First-principles data

Task: estimate the WC result for Hf3ZrO2S2 [P3m1].
Answer: average DOS within approximately ±0.2 eV of the Fermi level 0.356 states/eV per atom

Task: estimate the DFT-LDA result for Y3AuZn2 [P-3m1].
Answer: volume 21.3 Å^3/atom

Q: What does r2SCAN+rVV10 give for TiSnS3Te [P3m1]?
A: The formation energy is -0.86 eV per atom.

Q: What does BEEF-vdW give for Rb2BeO2 [Ibam]?
A: The θD from elastic constants is 205.3 K.

Q: What does r²SCAN give for Si4GeSn3 [Cmm2] ((001) in-plane biaxial strain of +1.5%)?
A: The average DOS within approximately ±0.2 eV of the Fermi level is 0.013 states/eV per atom, the strain-induced change in total energy is 4.194 meV per atom and the ⟨σ∥⟩ (tension positive) is 1.718 GPa.

Task: estimate the rVV10 result for HfZrSnSe6 [P312] ((0001) in-plane biaxial strain of -1%) (remark: without LO-TO splitting).
Answer: top zone-centre optical mode 222 cm^-1

Q: What does r2SCAN+D3(BJ)-ATM give for In7N2P4As [R3m]?
A: The volume is 22.8 Å^3/atom.

Task: estimate the GGA-PBEsol result for marcasite CoS2.
Answer: net magnetic moment μ 0.30 μB/atom
In experiments on CoS2 (pyrite, Pa-3), the saturation moment per atom is 0.28 μB.

Q: What does HSE06+BSE give for NaMgBN2 [I-4m2] (-0.75% [001] uniaxial strain)?
A: The binding energy of the first direct exciton is 1.162 eV, the energy of the lowest optically active exciton is 3.394 eV and the n(589 nm) with excitonic effects is 1.893.

Q: What does GGA-PBEsol give for Cd3HgSn4S4 [Cm] (+1% uniaxial strain along [001])?
A: The volume is 24.2 Å^3/atom.

Task: estimate the r2SCAN+D3(BJ) result for 1T-TiTe2 [P-3m1].
Answer: average DOS within approximately ±0.4 eV of the Fermi level 0.465 states/eV per atom

Q: What does PET-OMat-S (machine-learned potential) give for LaLu2Ga2 [I4/mmm]?
A: The formation energy is -0.43 eV per atom.

Q: What does GGA-PBEsol give for BaZrO3 [I4/mcm] (-1.5% biaxial strain in the (001) plane)?
A: The static dielectric constant is 45.4.
In experiments on unstrained BaZrO3 (cubic perovskite, Pm-3m), the static permittivity is 43.

Task: estimate the r²SCAN result for AcOH [R-3m] (remark: without LO-TO splitting).
Answer: top zone-centre optical mode 881 cm^-1

Task: estimate the mBEEF result for TaAlW6 [P4/mmm] (remark: doubtful).
Answer: average DOS within approximately ±0.2 eV of the Fermi level 0.707 states/eV per atom

Task: estimate the HSE result for CaPdH6 [R-3m] (remark: without LO-TO splitting).
Answer: top zone-centre optical mode 2072 cm^-1

Task: estimate the r2SCAN+D3(BJ) result for NaYAs2O7 [C2].
Answer: calculated band gap 4.56 eV

Q: What does OFR2 give for FeCoNi2 [P4/mmm] ((001) in-plane biaxial strain of -1%)?
A: The average DOS within approximately ±0.2 eV of the Fermi level is 0.525 states/eV per atom, the average vF is 4.147 10⁵ m/s, the spin polarization near the Fermi level is -41.38 %, the highest spin moment of any atom is 2.769 μ_B, the strain-induced change in total energy is 2.790 meV per atom and the ⟨σ∥⟩ (tension positive) is -3.742 GPa.

Q: What does r²SCAN give for TaW2Mo [Immm] (pressure: 16 GPa)?
A: The distance from tantalum to the furthest atom in its first coordination sphere is 2.754 Å and the volume change is -5.007 %.

Task: estimate the GGA-PBEsol result for Cu3ZnAl2 [P4/mmm].
Answer: formation energy -0.17 eV per atom

Task: estimate the HSE result for Al3P2As [Imm2] (pressure: 2 GPa).
Answer: calculated minimum direct band gap 2.252 eV

Q: What does HISS+SOC give for InAlP2 [I-42d] ((001) in-plane biaxial strain of -3%)?
A: The min. optical phonon freq. at Γ (imag. as negative) is 89.17 cm^-1.

Q: What does GGA-PBEsol give for CaMgSi [F-43m]?
A: The volume is 24.8 Å^3/atom.
As measured, CaMgSi (Pnma) has a volume of 22.68 Å³/atom (100 K, diffraction).

Task: estimate the GGA-PBEsol result for Ta2CoIr3 [R-3m].
Answer: elastic tensor component C33 543.3 GPa, elastic tensor component C44 117.7 GPa, Voigt-Reuss-Hill Poisson ratio ν_VRH 0.307, isotropic aggregate VP 5.157 km s⁻¹, speed of sound (shear waves, polycrystal) 2.719 km s⁻¹ and θD from elastic constants 368.8 K

Q: What does HSE give for HfZr2Ag [P4/mmm]?
A: The min. optical phonon freq. at Γ (imag. as negative) is 87.38 cm^-1.

Q: What does HSE give for PtAg [Pmmn] (remark: doubtful)?
A: The formation energy is -0.05 eV per atom.

Q: What does r²SCAN give for Nb3In [P4/mmm]?
A: The average DOS within approximately ±0.2 eV of the Fermi level is 0.602 states/eV per atom, the direction-averaged Drude plasma frequency is 3.873 eV, the basal-plane Drude plasma energy ħω_p is 4.198 eV, the ρ0λ averaged over transport directions is 15.58 10⁻¹⁶ Ω m², the in-plane ρ0 × λ (⊥ c) is 13.75 10⁻¹⁶ Ω m² and the c-axis resistivity–mean free path product is 21.25 10⁻¹⁶ Ω m².

Task: estimate the HSE result for MgZn4SSe4 [I-4m2] (at the lattice parameters of CdZn4SSe4).
Answer: calculated minimum direct band gap 2.594 eV

Q: What does DD-r2SCANH give for CdZn4S4Se [I-4m2]?
A: The calculated minimum direct band gap is 3.221 eV.

Q: What does r2SCAN+D3(BJ)-ATM give for MgP2O6 [P-31m] (remark: without LO-TO splitting)?
A: The top zone-centre optical mode is 912 cm^-1.

Task: estimate the r²SCAN result for Ba2SrWO6 [I4/m].
Answer: average electron effective mass 0.84 m_e

Q: What does HSE give for Mg2HfTiN4 [P2/m] (+0.5% [001] uniaxial strain)?
A: The distance from magnesium to the furthest atom in its first coordination sphere is 2.273 Å and the average strain perpendicular to the loading direction is -0.086 %.